{"formula": "MoCl4", "sg": "Cmmm, #65", "xc": "DFT-HSE06", "remark": "doubtful", "computed band gap Eg [eV]": 1.1}
{"formula": "PoAsBr", "sg": "P3m1", "xc": "HSE06+D3(BJ)", "computed band gap Eg [eV]": 0.4}
{"formula": "InGa3PSb3", "sg": "Amm2, #38", "case": "+1.5% biaxial strain parallel to (100)", "xc": "DFT-HSE06", "computed band gap Eg [eV]": 0.4}
{"formula": "LaPt5As", "sg": "P4/mmm, #123", "xc": "WC", "computed band gap Eg [eV]": 0.0}
{"formula": "AlPb2TaO6", "sg": "Fm-3m", "xc": "DFT-HSE06", "computed band gap Eg [eV]": 3.8}
{"formula": "C10H12O8", "sg": "P-1", "xc": "DSH", "computed band gap Eg [eV]": 7.2}
{"formula": "Nb2Pt3", "sg": "I4/mmm, #139", "xc": "DFT-PBEsol", "computed band gap Eg [eV]": 0.0}
{"formula": "Y2NiZnO6", "sg": "C2/m, #12", "xc": "DFT-PBEsol", "computed band gap Eg [eV]": 1.1}
{"formula": "Hf2SnSSe5", "sg": "P3m1, #156", "case": "+1% biaxial strain parallel to (0001)", "xc": "DFT (LDA)", "computed band gap Eg [eV]": 0.4}
{"formula": "WCo2", "sg": "C2/m", "case": "at 3 GPa", "xc": "rMS-RPBEl", "computed band gap Eg [eV]": 0.0}
{"formula": "MnPt2Al", "sg": "Cmmm, #65", "case": "+1% biaxial strain parallel to (010)", "xc": "PBEsol+DMFT", "remark": "not the ground state", "computed band gap Eg [eV]": 0.0}
{"formula": "C14H12N2Te4", "sg": "P-1, #2", "case": "at a pressure of 2 GPa", "xc": "HSE06+D3(BJ)", "computed band gap Eg [eV]": 0.0}
{"formula": "hexagonal diamond Si", "sg": "P63/mmc", "case": "+2.25% shear strain between [11-20] and [0001]", "measured": "unstrained Si (4-layer polytype, P63/mmc): band gap 1.2 eV (optical transmission)", "xc": "vdW-DF3-opt1", "computed band gap Eg [eV]": 0.4}
{"formula": "CrCu2", "sg": "I4/mmm, #139", "case": "cell parameters taken from CrAu2", "xc": "DFT-PBEsol", "computed band gap Eg [eV]": 0.0}
{"formula": "SnCl3Br", "sg": "Pmn2_1, #31", "xc": "DD-r2SCANH", "computed band gap Eg [eV]": 6.6}
{"formula": "anatase TiO2", "sg": "I4_1/amd, #141", "case": "-1% biaxial strain parallel to (001)", "measured": "unstrained TiO2 (anatase, I41/amd): band gap 3.14 eV (powder, single-beam photoacoustic spectroscopy)", "xc": "DFT (LDA)", "computed band gap Eg [eV]": 2.1}
{"formula": "F", "sg": "Pbca, #61", "xc": "HSE06+D3(BJ)", "computed band gap Eg [eV]": 5.8}
{"formula": "Mg2Ga2O5", "sg": "P6_3/mmc, #194", "xc": "TASK", "computed band gap Eg [eV]": 4.3}
{"formula": "Ta6Nb6PdPt3", "sg": "R3, #146", "xc": "DFT-r2SCAN", "computed band gap Eg [eV]": 0.0}
{"formula": "SrCaIr2O6", "sg": "C2/m", "xc": "DFT-HSE06", "computed band gap Eg [eV]": 0.0}
{"formula": "HfNbCS", "sg": "P6_3mc, #186", "xc": "PBEsol+DMFT", "computed band gap Eg [eV]": 0.0}
{"formula": "Ag2SnS2Te", "sg": "Cmc21", "case": "+1% uniaxial strain along [100]", "xc": "TASK", "computed band gap Eg [eV]": 1.1}
{"formula": "Ca2PdAu3Al2", "sg": "P3m1", "xc": "HSEsol+SOC", "computed band gap Eg [eV]": 0.0}
{"formula": "Au4Ag3In3Sn2", "sg": "R3m, #160", "xc": "DFT (LDA)", "computed band gap Eg [eV]": 0.0}
{"formula": "TiFeIrZn", "sg": "F-43m, #216", "case": "spin arrangement: tetrahedral", "xc": "DFT-HSE06", "computed band gap Eg [eV]": 0.0}
{"formula": "NaGaCr2O8", "sg": "C2/m, #12", "case": "+1.2% biaxial strain parallel to (100)", "xc": "DFT-HSE06", "computed band gap Eg [eV]": 3.7}
{"formula": "LaPt3Ge", "sg": "P4mm, #99", "xc": "DFT-r2SCAN", "computed band gap Eg [eV]": 0.0}
{"formula": "BaRhSO6", "sg": "P312", "case": "+1.5% shear strain between [0001] and [11-20]", "xc": "AM05", "remark": "doubtful: the cells may differ in a second way, such as a distortion that only some of them made, so their differences needn't come from the stated change", "computed band gap Eg [eV]": 0.0}
{"formula": "HfZrCuNiSn4", "sg": "Pmm2", "case": "on the lattice of HfZrCuAgSn4", "xc": "DFT-r2SCAN", "computed band gap Eg [eV]": 0.0}
{"formula": "LaNiSb2", "sg": "P4/nmm, #129", "xc": "optB88-vdW", "computed band gap Eg [eV]": 0.0}
{"formula": "BaPbAl4S8", "sg": "P422", "case": "+1.5% biaxial strain in the (100) plane", "xc": "MS1", "computed band gap Eg [eV]": 3.5}
{"formula": "Gd2AgPtAl8Ge4", "sg": "C2/m, #12", "xc": "HSEsol", "computed band gap Eg [eV]": 0.0}